Calculations on Hf$_2$RuPdBi$_2$(010) (I$\bar{4}$2d, tetragonal) (d$_{slab}$ = 9.0 Å) with HISS+SOC yield a valence band maximum below the vacuum level of 3.99 eV.

With HISS, we obtain for Ti6Cu4In5Pb (Amm2) a calculated band gap E$_g$ of 0.00 eV.

Calculations on ditantalum nitride(10$\bar{1}$1) (P$\bar{3}$1m, trigonal) (d$_{slab}$ = 6.7 Å) with vdW-DF-cx yield an electronic density of states near the Fermi level (within about 0.2 eV) of 0.698 states/eV per atom.

Calculations on a substitutional Sn impurity at the Al site (Sn$_{Al}$) in CoNiCuAl (F$\bar{4}$3m, cubic) (substituted fraction x = 1/8) with PBEsol yield an electronic density of states near the Fermi level (within about 0.4 eV) of 0.847 states/eV per atom.

With HSE12, we obtain for a neutral Os vacancy (12-fold site) in YbOs2 (P63/mmc) (36-atom cell) an electronic density of states near the Fermi level (within about 0.4 eV) of 0.728 states/eV per atom.

Calculations on a neutral Te-on-Cd antisite (Te$_{Cd}$) (site 1 of 2) in Cd$_4$HgZnTe$_6$ (R3, rhombohedral) (simulation box of 24 atoms) with HSE06 yield a calculated maximum gap around the Fermi energy of 0.953 eV and a calculated E$_{LUMO}$ − E$_{HOMO}$ of 0.953 eV.

Calculations on Ca$_3$In$_3$Sn$_2$(001) (Cmcm, orthorhombic) (d$_{slab}$ = 16.3 Å) with HSE06 yield a WF of 3.86 eV.

Calculations on MgYCu$_4$ (F$\bar{4}$3m, cubic) with r2SCAN yield an electronic density of states near the Fermi level (within about 0.4 eV) of 0.430 states/eV per atom.

With SevenNet-l3i5 (machine-learned potential), we obtain for SmTl$_3$ (Pm$\bar{3}$m, cubic) a V/N of 27.9 A^3/atom. Experiment gives SmTl3 (Pm-3m) a volume of 26.16 Å³/atom (diffraction).

With r2SCAN, we obtain for Zn substituting for B in Tl3BO3 (P63/m) (1 in 4) a lattice constant a of 9.465 Å, a unit cell dimension c of 3.731 Å, a ⟨d⟩ from the doped site to its 3 NNs of 1.876 Å and a relative change in volume per atom of 3.129 %.

Calculations on FeHgO(100) (C2/m, monoclinic) (d$_{slab}$ = 4.3 Å) with LDA+U yield a largest on-site spin moment of 3.525 μB.

Calculations on Ag$_4$Cu(001) (C2/c, monoclinic) (d$_{slab}$ = 9.2 Å) with PET-MAD-S 1.6 (machine-learned potential) yield a surface energy σ of 0.97 J m-2.

Calculations on Co$_3$CuAu$_5$In$_6$ (Cm, monoclinic) (short dopant–dopant distance) with PBEsol (remark: doubtful) yield a total spin moment m$_s$ of the cell of 5.043 μB.

Calculations on Y$_2$FeCo$_3$(10$\bar{1}$0) (P6$_3$/mmc, hexagonal) (d$_{slab}$ = 13.2 Å) with r2SCAN yield a magnetization M of 0.98 μB/atom.

Calculations on a neutral Sc-on-Hf antisite (Sc$_{Hf}$) in Sc$_2$Hf$_2$N$_3$ (P$\bar{1}$, triclinic) (28-atom host supercell, chemical potentials taken from the elemental phases) with HSE06 (remark: doubtful: it includes the strain energy of another functional's geometry) yield a defect formation enthalpy ΔH$_f$ of -0.48 eV.

With PBEsol, we obtain for a neutral Am vacancy in Am (I4/mmm) (32-atom cell) an electronic density of states near the Fermi level (within about 0.4 eV) of 2.015 states/eV per atom, a spin polarization P close to the Fermi level of 4.04 %, a total spin moment m$_s$ of the cell of 6.793 μB and a largest on-site spin moment of 6.078 μB.